{"compound": "hexagonal Ta3CN2", "space_group": "P-62m, No. 189", "method": "r2SCAN", "resistivity ρ at 300 K [uOhm cm]": 24.6}
{"compound": "orthorhombic Al6PAs5", "space_group": "C222, No. 21", "system": "biaxially strained by -0.75% in the (001) plane", "method": "DD-r2SCANH", "calculated minimum direct band gap [eV]": 2.298}
{"compound": "γ-TiCu", "system": "[100], [001] shear strain component = +1.5%", "method": "PET-OMAD-S (machine-learned potential)", "lowest zone-center optical phonon frequency (negative if imaginary) [1/cm]": 174.3}
{"compound": "monoclinic ZrSeTe", "space_group": "C2/m, No. 12", "method": "HSE06", "remark": "doubtful", "calculated energy gap [eV]": 0.22}
{"compound": "cubic Hf3Te", "space_group": "Pm-3m, No. 221", "method": "HSE06", "calculated energy gap [eV]": 0.00}
{"compound": "CsMg2Cd2As3", "space_group": "Pmmm", "method": "PBEsol+D3(BJ)", "formation energy [eV per atom]": -0.48}
{"compound": "monoclinic Al3GaN2AsP", "space_group": "Cm, No. 8", "method": "HSE06", "formation energy [eV per atom]": -0.59}
{"compound": "SrZnP", "space_group": "C2/m", "method": "PBEsol+D3(BJ)", "remark": "doubtful", "direction-averaged hole mass mh (harmonic mean) [m₀]": 0.616}
{"compound": "rhombohedral HgCd4SeTe4", "space_group": "R3m, No. 160", "method": "PBEsol", "formation energy [eV per atom]": -0.36}
{"compound": "Cu2ZnGeTe4", "space_group": "I-42m", "system": "-3% uniaxial strain along [110]", "method": "r2SCAN", "lowest zone-center optical phonon frequency (negative if imaginary) [1/cm]": 54.47}
{"compound": "1T-stannic selenide", "space_group": "P-3m1, No. 164", "system": "(0001) in-plane biaxial strain of +3%, no out-of-plane cell relaxation", "method": "GW (G₀W₀@HSE06)", "calculated minimum direct band gap [eV]": 1.499, "measured": "unstrained SnSe2 (P-3m1): smallest direct gap 1.62 eV (optical measurement)"}
{"compound": "orthorhombic WRh", "space_group": "Pmma, No. 51", "system": "biaxially strained by -1.2% in the (010) plane", "method": "r2SCAN+SOC", "DOS within ~0.2 eV of EF [states/eV per atom]": 0.680, "⟨vF⟩ [10⁵ m/s]": 5.192, "mean in-plane stress (negative in compression) [GPa]": -8.302}